Compound & Symmetry & System & Functional & Remark & Result & observed \\
\hline
orthorhombic BeZn2Se3 & No. 44 & - & DFT (r2SCAN) & without LO-TO splitting & top zone-centre optical mode 484 cm⁻¹ & BeZn2Se3 (alloy, F-43m): highest zone-centre phonon = 466 cm⁻¹ (Raman backscattering) \\
SrOBr & C2/m & at 6 GPa & MS2 & - & calculated E_gap 3.15 eV & - \\
tetragonal RbKNb2O6 & No. 107 & - & RPA@r²SCAN & - & E_form -2.66 eV per atom & - \\
Al2WMo & Fm-3m & - & DFT (r2SCAN) & - & mass density 9.211 g/cc; average nearest-neighbor distance ⟨dNN⟩ 2.693 Å; lattice parameter a 6.220 Å; Al-site bond length averaged over the 8 nearest neighbours 2.693 Å & - \\